Calculated properties

Crystal, Space group, System, Method, Remark, Calculated electronic band gap [eV], measured
MgO2Zn, "P3m1, No. 156", "P3m1 chemical order, 33% hetero-pairs", PBEsol+D3, -, 1.70, Mg0.5Zn0.5O (alloy): band gap = 4.5 eV (film)
C2MoSi, "R3m, No. 160", +2.4% isotropic strain within the (10-10) plane, DFT-LDA, -, 0.00, -
InO6Sr2Ta, "C2/m, No. 12", -, HSE06@PBE, -, 5.89, "InO6Sr2Ta (P21/c): band gap = 3.84 eV (powder, diffuse reflectance)"
cubic BiRb3, -, -, DFT (PBE), doubtful: the gap is so narrow that the bands may be crossed or inverted, 0.08, -
ScVAs2, R-3m, -, r2SCAN meta-GGA, -, 0.00, -
SSeZn2, "P3m1, No. 156", +1.5% isotropic strain within the (0001) plane, HSE06@PBE, -, 2.53, -
SSe7Zr4, -, two-dimensional crystal, GFN1-xTB (tight binding), -, 0.70, -
O2Ti, "P42/mnm, No. 136", cell parameters taken from SnO2, HSE03, -, 2.60, "unstrained O2Ti (rutile, P42/mnm): band gap = 3.0 eV (direct)"
FeLiS2, "C2/m, No. 12", -, MS2, -, 0.00, -
antiperovskite AlNTi3, -, -0.75% isotropic strain within the (001) plane, HSE03, -, 0.00, -
pyrite PdSe2, -, P = 3 GPa, WC, -, 0.00, "PdSe2 (layered pentagonal, Pbca) at ambient pressure: band gap = 0.5 eV (optical transmission and reflection)"
CsKAgAuCl6, P42/mmc, -, DFT (PBEsol), -, 0.00, -
InN3Y2, "P-3m1, No. 164", -, r2SCAN meta-GGA, -, 1.74, -
Br3P, "P63, No. 173", -, DFT-LDA, -, 2.86, -
OZn, -, "two-dimensional crystal, +3% in-plane biaxial strain", r2SCAN meta-GGA, -, 1.09, -
I2Pb, "Cmce, No. 64", -, optB86b-vdW, -, 2.19, I2Pb (P-3m1): band gap = 2.6 eV (300 K)